Ni<sub>2</sub>AgCuIn<sub>8</sub> (space group P422) by HSE12+SOC → calculated band gap 0.00 eV
C8H6IN (space group P-1) by GLLB-SC → calculated band gap 4.63 eV
zinc-blende CdS (space group F-43m) by r2SCAN meta-GGA → calculated band gap 1.53 eV [observed: band gap 2.42 eV (sphalerite, 298 K)]
Zn<sub>2</sub>HgS<sub>3</sub> (space group P1) by HSE06 hybrid DFT → calculated band gap 1.64 eV
Ga<sub>6</sub>NP<sub>4</sub>As (space group P3m1) by BEEF-vdW → calculated band gap 0.00 eV
GaB2As3 (space group P63mc), on the lattice of AlB2As3 by GGA-PBEsol → calculated band gap 0.00 eV
UMo<sub>4</sub>C<sub>4</sub> (space group I4/m) by r2SCAN meta-GGA → calculated band gap 0.00 eV
Pb2C (space group Fm-3m) by HSE06 hybrid DFT → calculated band gap 0.00 eV
Al<sub>2</sub>Sn<sub>2</sub>TeSe (space group P2/m) by r2SCAN meta-GGA → calculated band gap 0.00 eV
Sc<sub>6</sub>TaO<sub>12</sub> (space group R-3), at the lattice parameters of Gd<sub>6</sub>TaO<sub>12</sub> by r2SCAN meta-GGA → calculated band gap 0.00 eV
SrGa<sub>4</sub>Ge<sub>3</sub> (space group P4/mmm) by LAK → calculated band gap 0.00 eV
C<sub>2</sub>N<sub>4</sub>O<sub>4</sub>S<sub>3</sub> (space group C2/c), ε<sub>biax</sub> = -2% in the (001) plane by r2SCAN+D3(BJ) → calculated band gap 1.86 eV
Lu<sub>8</sub>Fe<sub>2</sub>InGa<sub>5</sub> (space group I4/mmm) by HSE06 hybrid DFT → calculated band gap 0.00 eV
In2GaSe2S (space group P3m1) by HSE06+D3(BJ) → calculated band gap 1.37 eV
Cs2AlF6 (space group P-3m1), at 15 GPa by r2SCAN meta-GGA → calculated band gap 0.00 eV
AgAuZnSiS<sub>4</sub> (space group I-4), +2% biaxial strain in (001), no Poisson relaxation by r2SCAN meta-GGA → calculated band gap 1.12 eV
YAgSe2 (space group C2/m) by HSE06 hybrid DFT → calculated band gap 2.66 eV
Ni<sub>2</sub>Ag<sub>2</sub>In<sub>5</sub>Bi (space group P3m1) by GGA-PBEsol → calculated band gap 0.00 eV
Ti<sub>2</sub>Co<sub>3</sub>Al (space group P4/mmm) by HSE12s (remark: doubtful) → calculated band gap 0.00 eV
C<sub>4</sub>F<sub>6</sub> (space group R-3m), under 4.5 GPa by r2SCANh → calculated band gap 7.11 eV
Y<sub>2</sub>CuAgSe<sub>4</sub> (space group Pm) by HSE06 hybrid DFT → calculated band gap 2.25 eV
Li<sub>5</sub>PSe (space group P4/mmm), at the lattice parameters of Li<sub>5</sub>PS by r2SCAN0 → calculated band gap 3.10 eV
tetragonal perovskite SrSnO<sub>3</sub> by HSE06 hybrid DFT → calculated band gap 3.53 eV [observed: SrSnO3 (Pnma): optical gap 4.1 eV (roughly, an indirect gap, at an unstated temperature)]
Zr2VS4Se2 (space group P3m1) by HSE06+D3(BJ) → calculated band gap 0.27 eV
Zr<sub>5</sub>Al<sub>2</sub>Ge<sub>3</sub> (space group R-3m) by HSEsol → calculated band gap 0.00 eV
Rb2GeClBr5 (space group I4mm), +1.6% biaxial strain in the (001) plane by DSH → calculated band gap 3.70 eV
Y2TaNbO8 (space group Pnc2), at 12 GPa by GGA-PBEsol → calculated band gap 3.17 eV
chalcopyrite CuBS<sub>2</sub>, +1.6% biaxial strain in (100), no Poisson relaxation by HSE06 hybrid DFT → calculated band gap 2.89 eV [observed: CuBS2 (I-42d): optical gap 3.61 eV (at an unstated temperature, by diffuse reflectance, on a powder)]
Zn<sub>2</sub>NiO<sub>3</sub> (space group P-3m1) by HSE06 hybrid DFT → calculated band gap 2.87 eV
ZrSi<sub>4</sub>C<sub>5</sub> (space group P3m1) by HSE06 hybrid DFT → calculated band gap 1.67 eV
Al<sub>5</sub>InP<sub>2</sub>As<sub>4</sub> (space group P3m1), uniaxially strained by +1% along [1-100] by DD-r2SCANH → calculated band gap 1.57 eV
wurtzite CdSe (space group P6<sub>3</sub>mc), [0001]–[11-20] shear strain: +6.75% by HSE06 hybrid DFT → calculated band gap 1.41 eV [observed: unstrained CdSe (P63mc): band gap 1.7 eV (bulk)]